Calculated properties

Crystal  Space group  Case  Method  Remark  top zone-centre optical mode [cm⁻¹]  observed
Ag7InO4  #12  -  MACE-MPA-0 (machine-learned potential)  without LO-TO splitting  497  -
tausonite (TiSrO3)  -  -3% biaxial strain in the (111) plane, other dimensions held  PET-OMAD-S (machine-learned potential)  without LO-TO splitting  613  unstrained TiSrO3 (cubic perovskite, Pm-3m): highest zone-centre phonon 546 cm⁻¹ (earlier experimental reports)
SnSi2O6  C2/c  -1% biaxial strain in the (100) plane  PBEsol  without LO-TO splitting  1111  -
Na5PH2  #123  -  PET-OMat-S+D3(BJ) (machine-learned potential)  without LO-TO splitting  781  -
ZnS  P63/mmc  on the lattice of NiS  PBE  without LO-TO splitting  390  unstrained ZnS (F-43m): highest zone-centre phonon 276.9 cm⁻¹ (inelastic neutron scattering at room temperature)
ScAs  F-43m  -  PET-MAD-S 1.6+D3(BJ) (machine-learned potential)  without LO-TO splitting  256  -
MgAl3  Cmmm  +1.5% biaxial strain in the (001) plane  MACE-MPA-0 (machine-learned potential)  without LO-TO splitting  272  -
CuPt-ordered In0.5Ga0.5Sb  #160  +2% uniaxial strain along [11-20]  PBEsol  without LO-TO splitting  202  -
ZnCdSSe  #160  -  PBE  without LO-TO splitting  262  -
BiCa2LiO4  #123  -  MACE-MPA-0 (machine-learned potential)  without LO-TO splitting  527  -
AlIn2As3  #119  -  PBE  without LO-TO splitting  333  -
Mg3Sb2P4  P-43m  -  MACE-MPA-0 (machine-learned potential)  without LO-TO splitting  253  -